AM05 predicts that cubic strontium titanate (-1.5% [001] uniaxial strain, lateral dimensions fixed) (remark: without LO-TO splitting) has a highest optical phonon frequency at Γ of 564 1/cm. In the lab, unstrained SrTiO3 (cubic perovskite, Pm-3m) shows a highest zone-centre phonon of 546 cm⁻¹ (earlier experimental reports).
MACE-MPA-0 (machine-learned potential) gives KScHf2O6 in I-42m (remark: without LO-TO splitting) a highest optical phonon frequency at Γ of 780 1/cm.
MACE-MPA-0 (machine-learned potential) predicts that Ge5C3 in P-43m (remark: without LO-TO splitting) has a highest optical phonon frequency at Γ of 538 1/cm.
PET-OMat-S (machine-learned potential) gives SrTiNi2Zn in Amm2 (remark: without LO-TO splitting) a highest optical phonon frequency at Γ of 274 1/cm.
PET-MAD-S 1.6 (machine-learned potential) predicts that In4GaYN6 in Cm (remark: without LO-TO splitting) has a highest optical phonon frequency at Γ of 618 1/cm.
LDA predicts that WSiC2 in P63mc (remark: without LO-TO splitting) has a highest optical phonon frequency at Γ of 791 1/cm.
PBE gives beta-MoGe2 in I4/mmm (+1% biaxial strain in the (001) plane) (remark: without LO-TO splitting) a highest optical phonon frequency at Γ of 255 1/cm.
MACE-MPA-0 (machine-learned potential) gives Cr2SeTe in Pmn21 (remark: without LO-TO splitting) a highest optical phonon frequency at Γ of 201 1/cm.
MEAM (force field) gives MnFe2Co in P-6m2 (remark: without LO-TO splitting) a highest optical phonon frequency at Γ of 293 1/cm.
SevenNet-0 (machine-learned potential) predicts that WMoN2 in P3m1 (remark: without LO-TO splitting) has a highest optical phonon frequency at Γ of 696 1/cm.
SevenNet-l3i5 (machine-learned potential) gives BaSnN2C2S2Cl2 in Pm (remark: without LO-TO splitting) a highest optical phonon frequency at Γ of 2066 1/cm.
rigid-ion Morse (force field) predicts that Cu2MgSiO4 in P-3m1 (remark: without LO-TO splitting) has a highest optical phonon frequency at Γ of 1090 1/cm.
PBEsol predicts that LiBiS3 in R-3c (remark: doubtful: it relaxed to a cell whose proportions differ from the given one's by over 8%; without LO-TO splitting) has a highest optical phonon frequency at Γ of 425 1/cm.
PET-OMAD-S (machine-learned potential) gives GaGe in F-43m (using the SnGe cell parameters) (remark: without LO-TO splitting) a highest optical phonon frequency at Γ of 82 1/cm.
r2SCAN gives InAlSb2 in P3m1 (uniaxial strain ε = -0.75% along [11-20]) (remark: without LO-TO splitting) a highest optical phonon frequency at Γ of 311 1/cm.
PET-OMat-S+D3(BJ) (machine-learned potential) predicts that RbYOTe in Pmm2 ((001)-plane biaxial strain: -2.25%, cell clamped out of plane) (remark: without LO-TO splitting) has a highest optical phonon frequency at Γ of 416 1/cm.